Computed values

formula & space group & theory & result & measured \\
\hline
CsGaSnS4 & P2/c & DFT-HSE06 & calculated least direct gap 2.69 eV; calculated band gap with spin-orbit coupling 2.41 eV & CsGaSnS4 (β, cubic, Pa-3): band gap = 2.75 eV \\
magnesium silicide & Fm-3m & DFT-HSE06 & calculated least direct gap 2.54 eV & smallest direct gap = 2.17 eV \\
Ga$_{2}$ZnON$_{2}$ & Cmc2$_{1}$ & DFT-HSE06 & calculated least direct gap 2.86 eV; density 5.94 g/cm³; energy above competing phases 20 meV/atom & - \\
Zn2GeSiN4 & I-4 & DFT-HSE06 & calculated least direct gap 4.02 eV; density 5.54 g/cm³; energy above competing phases 12 meV/atom & - \\
CuSrTeF & P4/nmm & DFT-HSE06 & calculated least direct gap 2.52 eV & - \\
AuRhO2 & R-3m & DFT-r2SCAN & calculated least direct gap 1.47 eV & - \\
strontium zinc oxide & Pnma & DFT-HSE06 & calculated least direct gap 3.84 eV & SrZnO2 (Pnma): band gap = 3.95 eV (nanostructure, optical absorption edge) \\
AlBO3 & P21/c & DFT-HSE06 & calculated least direct gap 8.32 eV & - \\
RhAsSe & P2$_{1}$3 & DFT-HSE06 & calculated least direct gap 1.96 eV & - \\
La2CuFeO6 & R-3 & DFT-HSE06 & calculated least direct gap 1.92 eV; density 7.00 g/cm³; energy above competing phases 27 meV/atom & - \\
(NO)(PF6) & P212121 & DFT-HSE06 & calculated least direct gap 4.92 eV & - \\
RbRhTe2 & R-3m & DFT-HSE06 & calculated least direct gap 1.27 eV; calculated band gap with spin-orbit coupling 0.71 eV & - \\